HSE06 run on trigonal CsKTeO₃ (P-3m1) finished: calculated direct band gap = 4.84 eV, calculated fundamental gap including spin–orbit effects = 4.67 eV, calculated direct band gap with SOC = 4.83 eV
HSE06 run on BaCuCmSe3 (Cmcm) finished: calculated direct band gap = 2.09 eV, calculated fundamental gap including spin–orbit effects = 1.73 eV
HSE06 run on hexagonal Ca₃InN₃ (P6₃/m) finished: calculated direct band gap = 1.80 eV, calculated fundamental gap including spin–orbit effects = 1.45 eV
HSE06 run on monoclinic Tl₂BaMoCl₈ (P2/m) finished: calculated direct band gap = 1.32 eV
GW (G₀W₀@r2SCAN) run on RhTeCl (C2/m) finished: calculated direct band gap = 1.53 eV, QP weight at the VBM = 0.72, quasiparticle renormalization factor Z at the CBM = 0.74, calculated fundamental gap including spin–orbit effects = 1.45 eV, calculated direct band gap with SOC = 1.51 eV; vs experiment: band gap = 0.7 eV (295 K, transmission EELS excitation onset)
HSE06 run on tetragonal Fr₂MnCl₄ (I4/mmm) finished: calculated direct band gap = 5.39 eV, calculated fundamental gap including spin–orbit effects = 5.16 eV
HSE06 run on krauskopfite (BaSi₂O₄(OH)₂·2H₂O) finished: calculated direct band gap = 7.02 eV, calculated fundamental gap including spin–orbit effects = 7.02 eV
HSE06 run on monoclinic Cu₁₀Te₄S₁₃ (Cm) finished: calculated direct band gap = 1.55 eV, calculated fundamental gap including spin–orbit effects = 1.23 eV, calculated direct band gap with SOC = 1.51 eV